Computed values

At the r²SCAN level, SnAuHgRbTe$_{4}$ (space group No. 5) shows a calculated minimum vertical gap between the valence and conduction bands of 1.17 eV. According to r2SCANh, TiSnO3 (space group R3m) has a calculated minimum vertical gap between the valence and conduction bands of 2.70 eV, a calculated band gap including spin-orbit coupling of 2.50 eV, a calculated density of 5.69 g/cc and an E$_{hull}$ (compound itself excluded from the hull) of 133 meV per atom. As measured, TiSnO3 (R-3) has a band gap of 1.82 eV (powder, diffuse reflectance). According to HSE, RuRaO$_{4}$ (space group No. 62) has a calculated minimum vertical gap between the valence and conduction bands of 2.47 eV and a calculated band gap including spin-orbit coupling of 2.40 eV. At the HSE level, InS$_{4}$ (space group No. 82) shows a calculated minimum vertical gap between the valence and conduction bands of 2.82 eV, a calculated density of 2.06 g/cc and an E$_{hull}$ (compound itself excluded from the hull) of 208 meV per atom. At the HSE level, LiCs$_{3}$F$_{4}$ (space group No. 167) shows a calculated minimum vertical gap between the valence and conduction bands of 7.31 eV. According to HSE, Be$_{2}$ZnO$_{3}$ (space group No. 36) has a calculated minimum vertical gap between the valence and conduction bands of 5.78 eV, a calculated density of 4.44 g/cc and an E$_{hull}$ (compound itself excluded from the hull) of 27 meV per atom. At the HSE level, CoRhSe3 (space group Pna21) shows a calculated minimum vertical gap between the valence and conduction bands of 0.32 eV. According to HSEsol, IrPTe (space group No. 61) has a calculated minimum vertical gap between the valence and conduction bands of 1.70 eV, a calculated density of 10.64 g/cc and an E$_{hull}$ (compound itself excluded from the hull) of 40 meV per atom.